Computed values

rhombohedral SrSnTi2O6 [R3, #146], at 4 GPa
functional: TM
remark: doubtful
electron effective mass: 3.55 m₀

Zn5CdSnO8 [Immm]
functional: DFT (PBEsol)
median optical transition energy: 7.038 eV

cubic CrIr7 [Fm-3m, #225]
functional: hybrid DFT (HSE06)
volume: 14 Å3/atom

NaBa2O6Br [Fm-3m]
functional: rSCAN
heat of formation: -1.6 eV atom⁻¹

tetragonal CoPtNi2Al4 [I4mm, #107]
functional: optB88-vdW
mean density of states in a window of roughly ±0.2 eV centred on EF: 0.595 states/eV per atom

Ba3Co [Cmmm]
functional: hybrid DFT (HSE06)
lowest zone-center optical phonon frequency (negative if imaginary): -40.79 1/cm

tetragonal NaAuF4 [P4/mmm, #123]
functional: SevenNet-0 (machine-learned potential)
remark: without LO-TO splitting
highest Γ-point phonon frequency: 468 1/cm

trigonal Ga3PAs2 [P-3m1, #164], at the lattice parameters of In3PAs2
functional: DFT (PBEsol)
mean density of states in a window of roughly ±0.2 eV centred on EF: 0.626 states/eV per atom

rhombohedral VSe2 [R-3m, #166], at the lattice parameters of SnSe2
functional: vdW-DF-C09
calculated band gap: 0.0 eV

trigonal W2ZrS2Se4 [P3m1, #156]
functional: DFT (r2SCAN)
mean density of states in a window of roughly ±0.2 eV centred on EF: 0.121 states/eV per atom

ZrRuSi [P4/nmm]
functional: DFT (PBEsol)
calculated band gap: 0.0 eV
observed: ZrRuSi (Fe2P type, P-62m): band gap 0 eV (a metal, no gap)

Nb3Ni4 [I4/mmm], +1.5% biaxial strain in the (110) plane
functional: CHGNet 0.3.0 (machine-learned potential)
volume: 14 Å3/atom

trigonal SrBi2S6 [P-31m, #162]
functional: DFT (PBEsol)
volume: 27 Å3/atom

orthorhombic BeCd3SeTe3 [Amm2, #38]
functional: hybrid DFT (HSE06)
heat of formation: -0.6 eV atom⁻¹

triclinic C12H14MnN4O14 [P-1, #2], at 1 GPa
functional: r²SCAN+rVV10
largest local spin magnetic moment μ_spin: 3.980 μB

CsReCl6 [R-3m], at 3 GPa
functional: DFT (r2SCAN)
length of lattice vector a: 6.508 Å
unit-cell parameter c: 17.55 Å
mass per unit volume: 4.116 g/cc
mean distance to the closest neighbouring atom: 2.468 Å
smallest first-neighbour distance of chlorine: 2.303 Å
distance from chlorine to the furthest atom in its first coordination sphere: 2.303 Å

monoclinic C2H6Br2SSe [P21/c, #14], at 1 GPa
functional: HSE06+D3(BJ)
calculated Eg^dir: 3.399 eV

rhombohedral Ga3AlN3P [R3m, #160], -1.5% equibiaxial strain in (0001)
functional: DFT (PBEsol)
strain energy per atom: 6.574 meV/atom
mean biaxial stress (tension positive): -5.351 GPa

trigonal Ru2Mn [P-3m1, #164]
functional: MACE-MPA-0 (machine-learned potential)
remark: not the ground state; without LO-TO splitting
highest Γ-point phonon frequency: 232 1/cm

rhombohedral Al7As4Sb3 [R3, #146]
functional: DFT (LDA)
calculated band gap: 1.2 eV
observed: Al7As4Sb3 (alloy, F-43m): band gap 1.64 eV (film, photocurrent spectrum)

monoclinic CaCoRuGe2 [C2, #5]
functional: vdW-DF3-opt2
remark: doubtful: the average over energy may be far from the value at the Fermi level itself, and can even change the other way
mean density of states in a window of roughly ±0.4 eV centred on EF: 0.575 states/eV per atom

orthorhombic TaGe [Immm, #71]
functional: DFT (r2SCAN)
length of lattice vector a: 3.425 Å
cell length b: 5.157 Å
unit-cell parameter c: 7.876 Å
mass per unit volume: 12.11 g/cc
mean distance to the closest neighbouring atom: 2.562 Å

tetragonal SrMg2Hg2 [I4/mmm, #139], +1.6% equibiaxial strain in (100)
functional: DFT (r2SCAN)
unit-cell parameter c: 13.01 Å
mass per unit volume: 6.767 g/cc
mean distance to the closest neighbouring atom: 2.996 Å
smallest first-neighbour distance of strontium: 3.505 Å
distance from strontium to the furthest atom in its first coordination sphere: 4.026 Å

orthorhombic AgScInAl [Pmmm, #47], -0.75% strain applied along the [010] axis
functional: DFT (r2SCAN)
mean density of states in a window of roughly ±0.2 eV centred on EF: 0.488 states/eV per atom
average vF: 6.579 10⁵ m/s
strain energy per atom: 0.423 meV/atom
tension-positive uniaxial stress: -0.797 GPa